DFT results

compound  symmetry  system  theory  remark  result  measured
Ge2STe  Cm  +1% biaxial strain in the (001) plane  PET-MAD-S 1.6 (machine-learned potential)  doubtful: it relaxed to a cell whose proportions differ from the given one's by over 8%  volume 25 Å³/atom  -
LaLuCN2O2  P3m1  -  SevenNet-l3i5 (machine-learned potential)  -  lowest optical phonon at the zone centre (negative if imaginary) 88.02 cm⁻¹  -
Ba4SeTe3  Pmmm  -  HSE06  -  calculated smallest direct gap 2.361 eV; hole mass (harmonic mean over directions) 0.426 m_e  -
SnSb2Te4  R-3m  (0001) biaxial strain, ε = -2.4%  rVV10  -  volume 33 Å³/atom  unstrained SnSb2Te4 (R-3m): volume = 31.94 Å³/atom (diffraction)
Sr2TiO4  Pbam  -  r²SCAN  -  mean electron mass 1.84 m_e  -
Au2In2Sb  P-3m1  -  r²SCAN  doubtful  density of states within about 0.2 eV of the Fermi level 0.362 states/eV per atom  -
LaNiSb  F-43m  -  LDA  -  mean electron mass 0.51 m_e  -
CdAs2  Pna21  -  PBEsol  -  calculated smallest direct gap 0.869 eV  -